First-principles data

Hf2N2S (P63/mmc) by PBE -> elastic stiffness coefficient c13 98.82 GPa, elastic stiffness coefficient c33 273.3 GPa, elastic stiffness coefficient c44 78.74 GPa, ν_VRH 0.306, longitudinal acoustic velocity (polycrystalline average) 5.282 km s⁻¹, transverse elastic wave velocity in the polycrystal 2.791 km s⁻¹
AlHf (P4/mmm) by PBEsol -> elastic stiffness coefficient c13 84.18 GPa, elastic stiffness coefficient c33 162.3 GPa, elastic stiffness coefficient c44 103.0 GPa, ν_VRH 0.262, longitudinal acoustic velocity (polycrystalline average) 4.679 km s⁻¹, transverse elastic wave velocity in the polycrystal 2.658 km s⁻¹
La2CaSe4 (I-42d) by PBEsol -> elastic stiffness coefficient c13 36.91 GPa, elastic stiffness coefficient c33 113.9 GPa, elastic stiffness coefficient c44 30.29 GPa, ν_VRH 0.267, longitudinal acoustic velocity (polycrystalline average) 4.310 km s⁻¹, transverse elastic wave velocity in the polycrystal 2.431 km s⁻¹
Zn3SSeTe (P3m1) by PBE -> elastic stiffness coefficient c13 30.71 GPa, elastic stiffness coefficient c33 104.7 GPa, elastic stiffness coefficient c44 22.69 GPa, ν_VRH 0.291, longitudinal acoustic velocity (polycrystalline average) 4.240 km s⁻¹, transverse elastic wave velocity in the polycrystal 2.302 km s⁻¹
MgSrSeTe (R3m) by revPBE+D3(BJ) -> elastic stiffness coefficient c13 32.04 GPa, elastic stiffness coefficient c33 80.75 GPa, elastic stiffness coefficient c44 35.30 GPa
GaBAsSb (R3m) by PBE -> elastic stiffness coefficient c13 27.76 GPa, elastic stiffness coefficient c33 175.4 GPa, elastic stiffness coefficient c44 46.61 GPa, ν_VRH 0.202, empirically predicted hardness H_V 8.336 GPa, longitudinal acoustic velocity (polycrystalline average) 5.201 km s⁻¹
PbCsCl2Br perovskite (P4/mmm) by PBE -> elastic stiffness coefficient c13 7.14 GPa, elastic stiffness coefficient c33 44.85 GPa, elastic stiffness coefficient c44 4.43 GPa, ν_VRH 0.313, longitudinal acoustic velocity (polycrystalline average) 2.815 km s⁻¹, transverse elastic wave velocity in the polycrystal 1.468 km s⁻¹
dhcp aluminum, started as P63/mmc by r2SCAN -> elastic stiffness coefficient c13 63.25 GPa, elastic stiffness coefficient c33 143.8 GPa, elastic stiffness coefficient c44 36.11 GPa, ν_VRH 0.309, longitudinal acoustic velocity (polycrystalline average) 7.194 km s⁻¹, transverse elastic wave velocity in the polycrystal 3.779 km s⁻¹; vs lab value: Al (Fm-3m): longitudinal speed of sound = 6420 m/s (298 K, rolled), transverse speed of sound = 3.04 km/s (polycrystal, 295 K); Al (fcc, Fm-3m): Poisson's ratio = 0.345
SiSn (P63/mmc) by PBE -> elastic stiffness coefficient c13 51.76 GPa, elastic stiffness coefficient c33 104.3 GPa, elastic stiffness coefficient c44 30.30 GPa, ν_VRH 0.329, longitudinal acoustic velocity (polycrystalline average) 4.125 km s⁻¹, transverse elastic wave velocity in the polycrystal 2.082 km s⁻¹
ordered Mg0.4Cd0.6S0.8Te0.2 (I-4m2) by PBEsol -> elastic stiffness coefficient c13 48.44 GPa, elastic stiffness coefficient c33 59.15 GPa, elastic stiffness coefficient c44 23.09 GPa, ν_VRH 0.365, longitudinal acoustic velocity (polycrystalline average) 4.280 km s⁻¹, transverse elastic wave velocity in the polycrystal 1.976 km s⁻¹
Sc2LaS4I (P4/mmm) by PBE -> elastic stiffness coefficient c13 31.13 GPa, elastic stiffness coefficient c33 70.75 GPa, elastic stiffness coefficient c44 6.17 GPa, ν_VRH 0.371, longitudinal acoustic velocity (polycrystalline average) 4.682 km s⁻¹, transverse elastic wave velocity in the polycrystal 2.123 km s⁻¹
SrSi2 (R-3m) by PBEsol -> elastic stiffness coefficient c13 23.09 GPa, elastic stiffness coefficient c33 134.9 GPa, elastic stiffness coefficient c44 41.87 GPa, ν_VRH 0.212, longitudinal acoustic velocity (polycrystalline average) 5.995 km s⁻¹, transverse elastic wave velocity in the polycrystal 3.626 km s⁻¹
HfGeO4 (P-421m) by PBE -> elastic stiffness coefficient c13 139.5 GPa, elastic stiffness coefficient c33 448.1 GPa, elastic stiffness coefficient c44 110.8 GPa, ν_VRH 0.269, longitudinal acoustic velocity (polycrystalline average) 6.698 km s⁻¹, transverse elastic wave velocity in the polycrystal 3.763 km s⁻¹
ordered Mg0.5Cd0.25Zn0.25Te (P3m1) by BLYP+D3(BJ) -> elastic stiffness coefficient c13 29.47 GPa, elastic stiffness coefficient c33 74.15 GPa, elastic stiffness coefficient c44 10.19 GPa, ν_VRH 0.366, longitudinal acoustic velocity (polycrystalline average) 3.543 km s⁻¹, transverse elastic wave velocity in the polycrystal 1.626 km s⁻¹
TiSiC2 (R3m) by PBEsol -> elastic stiffness coefficient c13 102.2 GPa, elastic stiffness coefficient c33 372.4 GPa, elastic stiffness coefficient c44 23.65 GPa, ν_VRH 0.348
PbHgSTe (R3m) by LDA -> elastic stiffness coefficient c13 54.90 GPa, elastic stiffness coefficient c33 84.87 GPa, elastic stiffness coefficient c44 23.55 GPa, ν_VRH 0.367, longitudinal acoustic velocity (polycrystalline average) 3.169 km s⁻¹, transverse elastic wave velocity in the polycrystal 1.454 km s⁻¹